First-principles data

When YGa2 [P6/mmm, no. 191] is calculated with LAK, the formation energy is -0.7 eV per atom. Measurements on it find a formation enthalpy of -204 kJ/mol (give or take 0.024, by direct synthesis calorimetry). We ran vdW-DF3-opt2 on CsTi3Bi5 [P6/mmm] and found that its formation energy is -0.3 eV per atom. When rock salt potassium hydride is calculated with rVV10, the formation energy is -0.3 eV per atom. Experiment gives it a formation enthalpy of -0.295 eV/atom (298 K). When ZnB12O14(OH)10 [P21/c] is calculated with BLYP, the formation energy is -2.0 eV per atom. We ran DFT (PBEsol) on Na2MnGe2Se6 [I4/mcm, no. 140] and found that its formation energy is -0.5 eV per atom. We ran RPBE on manganese(III) oxide [Pbca, no. 61] and found that its formation energy is -1.5 eV per atom. Experimentally, it has a formation enthalpy of -958 kJ/mol (orthorhombic). We ran RPBE on rock salt yttrium antimonide and found that its formation energy is -1.2 eV per atom. In experiments on it, the formation enthalpy is -249.3 kJ/mol (powder, high-temperature direct synthesis calorimetry). When Hg3AsS4Cl [P63mc, no. 186] is calculated with r2SCAN+rVV10, the formation energy is -0.3 eV per atom. When CeNiC2 [Amm2, no. 38] is calculated with PBE0, the formation energy is -0.3 eV per atom. We ran DFT (PBEsol) on alpha-zirconium monosilicide and found that its formation energy is -1.0 eV per atom. Measurements on it find a formation enthalpy of -35 kcal/mol, or -0.759 eV/atom (B27 orthorhombic). When MoPt2-type VPt2 [Immm] is calculated with rVV10, the formation energy is -0.5 eV per atom. When it is measured, the formation enthalpy is -111.6 kJ/mol, or -0.3856 eV/atom (direct synthesis calorimetry at 1473 K). When Rh2Si [Pnma] is calculated with r2SCAN0, the formation energy is -1.0 eV per atom. We ran r2SCAN, corrected for spin-orbit coupling on osmium digermanide [C2/m, no. 12] and found that its formation energy is 0.0 eV per atom. We ran vdW-DF2 on Ta4AlC3 [P63/mmc] and found that its formation energy is -0.4 eV per atom. We ran r2SCAN, corrected for spin-orbit coupling on PbFeO(BO3) [Pnma, no. 62] and found that its formation energy is -1.9 eV per atom. When portlandite (calcium hydroxide) is calculated with DFT (PBEsol), the formation energy is -1.9 eV per atom. Experiment gives it a formation enthalpy of -986.1 kJ/mol (298.15 K, assessed experimental reference value). When ZnWO4 [P2/c] is calculated with vdW-DF2, the formation energy is -2.2 eV per atom. Measurements on it find a formation enthalpy of -1235 kJ/mol (298 K). When rock salt vanadium nitride [Fm-3m, no. 225] is calculated with OFR2, the formation energy is -1.2 eV per atom. Experiment gives it a formation enthalpy of -218 kJ/mol (face centred cubic). We ran PBE0 on tetragonal CsO2 [I4/mmm] and found that its formation energy is -0.8 eV per atom. Experimentally, it has a formation enthalpy of -295 kJ/mol (CaC2 type). When spinel mercury chromium sulfide is calculated with optB88-vdW, the formation energy is -0.6 eV per atom. We ran r2SCAN+D3 on iridium diselenide [Pnma, no. 62] and found that its formation energy is -0.4 eV per atom. When 1T-vanadium(II) chloride is calculated with BEEF-vdW, with its ensemble's spread, the formation energy is -1.4 eV per atom. Experimentally, it has a formation enthalpy of -452 kJ/mol, or -1.56 eV/atom (298 K). When aluminum bromide [P21/c, no. 14] is calculated with DFT (PBEsol) (remark: it relaxed far from the starting structure), the formation energy is -1.1 eV per atom. Experimentally, AlBr3 (P21/c) has a formation enthalpy of -123.4 kcal/mol (298 K). We ran vdW-DF2 on B33 ZrPt and found that its formation energy is -1.2 eV per atom. Experiment gives it a formation enthalpy of -190 kJ/mol.